First-principles data

formula & space group & case & functional & result & observed \\
\hline
MgK$_2$SiO$_4$ & F$\bar{4}$3m & - & MACE-MPA-0 (machine-learned potential) & volume per atom 17.2 Å^3/atom & - \\
L12 Pt3Zn & Pm-3m & - & PBE & density of states within about 0.2 eV of the Fermi energy 0.902 states/eV per atom; mean Fermi velocity ⟨v$_F$⟩ 4.281 10⁵ m/s & - \\
aluminum indium gallium oxide Al$_2$InGaO$_6$ & R3 & pressure: 4 GPa & BLYP+D3 & volume per atom 10.1 Å^3/atom & - \\
PbSnSTe & Pmm2 & - & PBE & lowest zone-centre optic mode frequency (negative when imaginary) -44.96 cm⁻¹ & - \\
Bi$_3$SbTe$_6$ & R3m & biaxial ε$_∥$ = -1%, (001) plane & PBE+D3(BJ) & volume per atom 32.8 Å^3/atom & - \\
willemite-II Si$_3$N$_4$ & I$\bar{4}$3d & - & HSE06@PBE & calculated E$_{gap}$ 5.54 eV & Si3N4 (amorphous): band gap = 5.0 eV (298 K) \\
indium gallium aluminum phosphide In$_2$GaAl$_4$P$_7$ & Imm2 & biaxial ε$_∥$ = +1%, (001) plane & MACE-MPA-0 (machine-learned potential) & energy difference ΔE with respect to the unstrained lattice 1.550 meV per atom; ⟨σ$_∥$⟩ (tension positive) 1.101 GPa & - \\
intermetallic AgAl & R$\bar{3}$m & - & LAK & density of states within about 0.2 eV of the Fermi energy 0.310 states/eV per atom & - \\
hafnium titanium oxide HfTiO$_4$ & R$\bar{3}$m & - & PBEsol & volume per atom 9.9 Å^3/atom & - \\
layered TiLiS$_2$ & P$\bar{3}$m1 & - & SevenNet-l3i5 (machine-learned potential) & volume per atom 16.0 Å^3/atom & volume = 16.03 Å³/atom (diffraction) \\
manganese telluride MnTe & Cmcm & uniaxial [010] strain of -3% & PBE & net magnetization 0.00 μB/atom & - \\
MoZrSiGe & Pmm2 & constrained to the ZrTiSiGe lattice & PBEsol & average nearest-neighbour interatomic distance 2.638 Å; ⟨d⟩ from the Mo site to its 12 NNs 2.830 Å & - \\